Simulation summary

BeO (P4₂/mnm), (100) biaxial strain, ε = +3% by SCAN → CBM effective mass 0.56 m_0
HfSn₂S₅Se (Cm), pressurized to 0.5 GPa by r2SCANh → theoretical lowest direct bandgap 1.941 eV
C₆H₁₇BiN₂O₅ (P-1) by PBEsol+D3(BJ) (remark: doubtful: it includes the strain energy of another functional's geometry) → E_f -0.42 eV/atom
SrMg3PbN4 (Cm) by r2SCAN → theoretical lowest direct bandgap 0.726 eV
AlB₂ (P6/mmm) by GW (G₀W₀@PBEsol) → theoretical energy band gap 0.00 eV
CH₇N₇O₄ (Pc) by HSE06+D3 → shortest N nearest-neighbour distance 1.007 Å, longest N bond length in the first coordination shell 1.360 Å
C22H12Se4 (P-1) by vdW-DF2 → V/N 12.4 Å³/atom
wurtzstannite Cu₂HgGeS₄, +2.25% biaxial strain parallel to (010), zero out-of-plane strain by PBEsol → mean in-plane normal stress in the tension-positive convention 3.682 GPa
Mn₂CuGaN (P4/mmm) by HSE06 (remark: not the ground state) → theoretical energy band gap 0.00 eV
O3-NaCoO2 (R-3m), -0.5% uniaxial strain along [1-100] by PBEsol (remark: without LO-TO splitting) → highest optical phonon frequency at Γ 578 cm^-1 [expt.: unstrained NaCoO2 (R-3m): highest zone-centre phonon 586 cm⁻¹ (powder, Raman scattering)]
Ga₄B₃N₇ (R3m) by PBEsol → theoretical lowest direct bandgap 2.620 eV
Mo₅Ni (C2/m) by HSE06 → density of states within about 0.2 eV of the Fermi energy 0.560 states/eV per atom
Cu₂ZnSnSSe₃ (P1), -1.5% axial strain in the [001] direction by r2SCAN → E(ε) − E(0) 1.221 meV/atom, uniaxial normal stress (compression negative) -1.139 GPa
BaSrPt₂Ga₃ (Cm) by SOGGA → density of states within about 0.2 eV of the Fermi energy 0.469 states/eV per atom
ordered HgSn₀.₅Si₀.₅P₂ (I-4) by WC → hole effective mass m_h* harmonically averaged over directions 0.114 m_0
GaAl₂B₂Sb₅ (R3m) by r2SCAN → E_f 0.15 eV/atom